YOI (P4/nmm): theory against experiment

Lattice constant a. Calculations give 3.959 Å with rVV10, 3.914 Å with PBE+D3(BJ) and 3.922 Å with rev-vdW-DF2. In the lab it is 3.92 Å and 3.93 Å.

Lattice constant c. Calculations give 9.099 Å with PBE+D3(BJ), 9.221 Å with rVV10 and 9.176 Å with rev-vdW-DF2. Experiment gives 9.2 Å.